Simulation summary

crystal	symmetry	system	method	remark	result	measured
Cd2SiO4	I4/mmm	with the lattice vectors of Ca2SiO4	B3LYP	-	calculated Eg^dir 3.905 eV	-
hcp Ni	-	-	GGA-PBEsol	-	mass per unit volume 9.367 g/cm3; ⟨dNN⟩ 2.446 Å; lattice parameter along the a axis 2.446 Å; lattice parameter c 4.016 Å; average distance from the Ni site to its 12 nearest neighbors 2.451 Å	a = 2.5, c = 4.09 Å (hexagonal, condensed from nickel vapour); Ni (fcc, Fm-3m): density 8.91 g/cm³ (298 K)
lanthanum silver sulfide La5AgS8	I-4	(100) plane strained biaxially by -0.8%	HSE	-	V/N 23.2 Å³ per atom	-
TiTaMn4 intermetallic	F-43m	-	DFT-LDA	-	density of states within about 0.2 eV of the Fermi energy 1.583 states/eV per atom; spin polarization near EF 0.72 %; largest on-site spin moment 0.505 Bohr magnetons	-
NpSbTe	P4/nmm	-	HSE	-	V/N 29.1 Å³ per atom	-
La2Rh intermetallic	R-3m	-	GGA-PBEsol	-	formation energy per atom -0.48 eV/atom	-
ZrSi3S8	P-3m1	-	r²SCAN+D3(BJ)	-	V/N 19.3 Å³ per atom	-
calcium titanium fluoride CaTiF6	Fm-3m	-	r²SCANh	-	calculated Eg 6.55 eV	-
TiNbN2	P4/mmm	+0.8% biaxial strain in the (001) plane	GGA-PBEsol	-	density of states within about 0.2 eV of the Fermi energy 0.460 states/eV per atom; ⟨vF⟩ 7.972 10⁵ m/s; avg. in-plane stress (+ = tension) 5.753 GPa	-
YZnAl intermetallic	P63/mmc	-	r²SCAN+SOC	-	formation energy per atom -0.53 eV/atom	-
YHfIr2 intermetallic	P4/mmm	-	MACE-MPA-0 (machine-learned potential)	without LO-TO splitting	highest-frequency Γ mode without LO–TO splitting 171 cm^-1	-
iron rhodium germanide FeRh2Ge	I4/mmm	parallel spin configuration	DFT-LDA	-	magnetization M 0.86 Bohr magnetons per atom	FeRh2Ge (L21 type, tetragonally distorted, I4/mmm): saturation moment per atom 0.547 μB (77 K, in 3 kOe field, may be unsaturated)
hafnium tantalum nitride Hf3Ta2N5	C2/m	-	GGA-PBEsol	-	V/N 11.0 Å³ per atom	-
C12H8O2S	C2/c	at 1.5 GPa	rVV10	-	hole effective mass (harmonic mean over directions) 2.448 m_0	-
Li4OBr2	I4/mmm	+2% (110) biaxial strain, out-of-plane dimension fixed	r²SCAN	doubtful	hole effective mass (harmonic mean over directions) 2.425 m_0	-
La4BiSbS4	P4/mmm	-	HSE	doubtful: it includes the strain energy of another functional's geometry	formation energy per atom -1.62 eV/atom	-
titanium silver selenide Ti6AgSe8	R-3	-	SevenNet-l3i5 (machine-learned potential)	-	polycrystalline shear modulus in the Voigt-Reuss-Hill approximation 12.20 GPa; VRH Young's modulus 33.30 GPa; C11 48.85 GPa; C12 24.81 GPa; C13 36.78 GPa; C33 115.0 GPa	-
TiRhCoCu intermetallic	F-43m	-	r²SCAN-L	-	calculated Eg 0.00 eV	-
C18H10Cl2O2S2	P-1	at p = 3 GPa	DFT-LDA	doubtful	conduction-band effective mass 4.58 m_0	-
GeSi4	I41/amd	-	DFT-LDA	-	V/N 20.2 Å³ per atom	-
molybdenum vanadium carbide Mo2V2C3	R3m	-	DFT-LDA	-	density of states within about 0.2 eV of the Fermi energy 0.588 states/eV per atom	-
lanthanum bismuth telluride La2BiTe	Cmme	(001) plane strained biaxially by -0.75%	PET-OMat-S (machine-learned potential)	-	V/N 35.2 Å³ per atom	-
iron silicide FeSi5	I4/mcm	(001) plane strained biaxially by -3%	PBEsol+DMFT	-	calculated Eg 0.00 eV	-
rock-salt ScP	Fm-3m	-	GGA-PBEsol	-	V/N 18.1 Å³ per atom	volume 18.74 Å³/atom (diffraction)
Au3BrI2	Imm2	-	PET-OMAD-S (machine-learned potential)	-	V/N 32.1 Å³ per atom	-
CsSbH	C2/m	-	GGA-PBEsol	-	Debye characteristic temperature from elastic data 113.6 K	-
cesium silver bismuth bromide Cs2AgBiBr6	Fm-3m	+2.4% (001) biaxial strain, out-of-plane dimension fixed	GGA-PBEsol	-	⟨dNN⟩ 3.048 Å; shortest Ag–neighbor distance in the first coordination shell 2.734 Å; first-shell Ag bond distance (max.) 2.853 Å	-
Bi2YS4Cl	C2/m	-	vdW-DF3-opt1	-	hole effective mass (harmonic mean over directions) 0.724 m_0	-
BeSiAs2	Amm2	-	GGA-PBEsol	-	V/N 18.8 Å³ per atom	-
CaZn intermetallic	Cmcm	shear strain of +1.2% between the [100] and [010] directions	BEEF-vdW	-	density of states within about 0.2 eV of the Fermi energy 0.836 states/eV per atom; strain energy per atom 0.178 meV per atom; σ_shear 0.177 GPa	-
Ti2WAl3 intermetallic	Cmmm	-	HSE	-	calculated Eg 0.00 eV	-
indium bismuth selenide InBi2Se4	R-3m	-	DFT-LDA	-	calculated Eg 0.00 eV	-